Computed values

LAK predicts that rock-salt HfC in Fm-3m has a volume of 13 Å³/atom.
Measurements on LaVO4 (P21/c) find a volume of 13.90 Å³/atom (293 K, diffraction). DFT-r2SCAN predicts that LaVO4 in #14 has a volume of 14 Å³/atom.
In experiments on Na2Ga2GeS6 (Fdd2), a = 12.405, b = 22.73, c = 7.274 Å (293 K, diffraction, on the paper's own axes). DFT-PBE predicts that Na2Ga2GeS6 in #43 has a lattice constant a of 12.655 Å, a lattice constant b of 22.980 Å and a lattice constant c of 7.458 Å.
Experiment gives LiAlSi2O6 (C2/c) a volume of 9.73 Å³/atom (297 K, diffraction). optB88-vdW gives LiAlSi2O6 in #15 a volume of 10 Å³/atom.
As measured, Cs2NaBiCl6 (Fm-3m) has a volume of 31.87 Å³/atom (298 K, diffraction). r2SCAN+rVV10 predicts that Cs2NaBiCl6 in Fm-3m has a volume of 31 Å³/atom.
When NbAl3 (I4/mmm) is measured, a = 3.844, c = 8.605 Å (D022). DFT-PBEsol gives D022 NbAl3 a lattice constant a of 3.823 Å and a lattice constant c of 8.569 Å.
Experimentally, Bi2CdS4 (C2/m) has a = 13.12, b = 3.986, c = 14.623 Å (single crystal, 296.2 K, single-crystal X-ray diffraction, on the paper's own axes). r2SCAN0 predicts that Bi2CdS4 in C2/m has a lattice constant a of 13.131 Å, a lattice constant b of 3.969 Å, a lattice constant c of 15.061 Å and a cell angle β of 115.25 degrees.
RPBE predicts that Ba4B11O20F in Cmc21 (remark: it relaxed far from the starting structure) has a theoretical least direct gap of 5.01 eV.
In the lab, AgSbO3 (Fd-3m) shows a band gap of 2.3 eV (powder, spectroscopic ellipsometry). PBE0 gives AgSbO3 in Fd-3m a theoretical least direct gap of 2.89 eV.
In the lab, W18O49 (P2/m) shows a volume of 13.13 Å³/atom (diffraction). rVV10 predicts that W18O49 in P2/m has a volume of 14 Å³/atom.
In experiments on Cu2NiSn (Fm-3m), a = 5.984 Å (D0_3). MS2 gives Cu2NiSn in #225 a lattice constant a of 5.991 Å.
r2SCAN+D4 predicts that CeNi2Al3 in #191 has a spin moment of Ce of 0.55 μB.
r2SCAN+D3 predicts that LaOs4Sb12 in Im-3 has a volume of 24 Å³/atom.
Measurements on Bi2Mo3O12 (P21/c) find a band gap of 2.88 eV. rev-vdW-DF2 predicts that Bi2Mo3O12 in #14 has a theoretical least direct gap of 2.49 eV.
r2SCAN+U gives Cr2(SO4)3 in #148 (remark: in its own antiferromagnetic order) a net magnetic moment of 0.0 μB/atom.
Measurements on PbCrO4 (P21/c) find a band gap of 2.3 eV. HSE06+D3 gives monazite-type PbCrO4 (remark: D3 may have made this false) a theoretical least direct gap of 3.01 eV.